Computed values

When CdZnTe2 (I-42d) is calculated with r²SCANh, the calculated E_gap is 1.94 eV.
We ran HSE06 on Ba2InTe5Y (Cmc21) and found that its calculated E_gap is 1.47 eV. Measurements on it find a band gap of 1.36 eV (powder, diffuse reflectance).
We ran HSE06 on AcBrS (P21/c) and found that its calculated E_gap is 4.26 eV.
We ran HSE06 on titanite-type CaO5Si2 and found that its calculated E_gap is 7.04 eV.